Calculated properties

1. K<sub>2</sub>SnCl<sub>4</sub> [No. 9]: r2SCAN+rVV10 enthalpy of formation -1.85 eV/atom
2. Cs<sub>2</sub>MgTe<sub>2</sub> [No. 132]: G0W0 from r2SCAN, before the exciton one-shot GW bandgap before subtracting the exciton binding energy 3.88 eV
3. Ca<sub>2</sub>Zn<sub>2</sub>As<sub>2</sub>S [No. 166]: HSE06 calculated energy band gap 1.62 eV
4. ordered Zr<sub>0.5</sub>Ti<sub>0.5</sub>N [No. 166]: GGA-PBEsol density 6.57 g/cc, formation energy with respect to competing phases 52 meV per atom, density of states at the Fermi level 0.38 per eV per atom
5. Ca<sub>2</sub>Sc<sub>2</sub>O<sub>5</sub> [No. 62]: r2SCAN+rVV10 bulk modulus B 122 GPa
6. Y2BiInO7 [C2221]: r²SCAN enthalpy of formation -2.42 eV/atom
7. Ta4BSe8 [R3m]: r²SCAN enthalpy of formation -0.70 eV/atom
8. Hf<sub>2</sub>N [No. 164], (01-11) facet: r²SCAN electron work function 3.95 eV
9. MgNi8Zn11Ge4 [Imm2], (001) surface: RPBE (remark: on the Ni2Zn side of (001), C next to Ni, O to Mg and Ni) RPBE transition-state energy for CO<sub>2</sub> dissociation 0.46 eV
10. GdO [P63/mmc]: r2SCAN+rVV10 bulk modulus B 146 GPa
11. ZnGa<sub>2</sub>GeAsP<sub>3</sub> [No. 8]: DD-RSH-CAM with spin-orbit coupling calculated energy band gap 1.93 eV
12. ordered Ge<sub>0.125</sub>Si<sub>0.875</sub> [No. 215]: evGW0 from r2SCAN lowest direct quasiparticle bandgap at the evGW₀ level 1.17 eV
13. KTiO(OH)3 [R-3], (10-11) surface: r²SCAN surface energy per unit area 0.26 J/m2
14. Ga<sub>7</sub>Te<sub>10</sub> [No. 155]: r2SCAN+rVV10 average volume per atom 31.4 Å³/atom [experimental value: volume 31.10 Å³/atom (diffraction)]
15. RbSc<sub>21</sub>Se<sub>30</sub> [No. 12]: r²SCAN average volume per atom 26.1 Å³/atom
16. CuAu<sub>2</sub>TaS<sub>4</sub> [No. 111]: r²SCAN modulus of elasticity in shear 21 GPa, tensile modulus 53 GPa
17. ScPdB3 [Cmcm]: r²SCAN density 6.11 g/cc, formation energy with respect to competing phases 12 meV per atom, cohesive energy 5.94 eV/atom, density of states at the Fermi level 0.12 per eV per atom
18. red ZnP<sub>2</sub>: r2SCAN+rVV10 modulus of elasticity in shear 47 GPa, tensile modulus 118 GPa [experimental value: shear modulus 39.3 GPa (by ultrasound, on a single crystal)]
19. ordered MgTe<sub>0.75</sub>S<sub>0.25</sub> [No. 25]: r²SCAN high-frequency dielectric constant ε<sub>∞</sub> (r2SCAN) 4.78
20. CuMg<sub>23</sub>Cd<sub>7</sub>GaO<sub>32</sub> [No. 8], (110) facet: r²SCAN surface energy per unit area 1.20 J/m2
21. Hf<sub>10</sub>Sn<sub>2</sub>Sb<sub>6</sub>O [No. 5], no spin: r²SCAN enthalpy of formation -0.62 eV/atom
22. Mg<sub>2</sub>SnO<sub>4</sub> [No. 91], (110) facet: r2SCAN+rVV10 ionization potential (IP) 6.03 eV
23. Hf3Ti5Al [P-62c]: r²SCAN bulk modulus B 109 GPa
24. Zr<sub>6</sub>Sn<sub>2</sub>C [No. 14]: r²SCAN enthalpy of formation -0.49 eV/atom
25. LaAgPb<sub>2</sub> [No. 123], (221) facet: r²SCAN surface energy per unit area 0.69 J/m2
26. Sc<sub>6</sub>Cu<sub>6</sub>Be<sub>14</sub>Zn<sub>3</sub> [No. 166]: r²SCAN enthalpy of formation -0.24 eV/atom
27. CdAl<sub>2</sub>Se<sub>2</sub>S<sub>2</sub> [No. 166]: the study of doping limits (r2SCAN+rVV10, against HSE06's band edges) lowest Fermi level attainable by p-type doping, referenced to the VBM 1.41 eV, n-type doping limit below the CBM 0.66 eV, min(n-type doping limit below CBM, p-type doping limit above VBM) 0.66 eV
28. α-Si3N4 [P31c]: HSE06 total magnetic moment per atom 0.00 μB per atom
29. Co<sub>9</sub>Ni<sub>2</sub>Si<sub>26</sub> [No. 164]: r²SCAN density 4.68 g/cc, formation energy with respect to competing phases 38 meV per atom, cohesive energy 5.01 eV/atom, density of states at the Fermi level 0.29 per eV per atom
30. Rb2MgHfO2F4 [P4/mmm]: r²SCAN modulus of elasticity in shear 69 GPa, tensile modulus 171 GPa
31. Ti5TaC2N4 [Cmmm]: r²SCAN density 7.00 g/cc, formation energy with respect to competing phases 24 meV per atom, cohesive energy 7.06 eV/atom, density of states at the Fermi level 0.33 per eV per atom
32. Cs<sub>3</sub>RbPtTe [No. 26]: HSE06 calculated minimum direct band gap 2.44 eV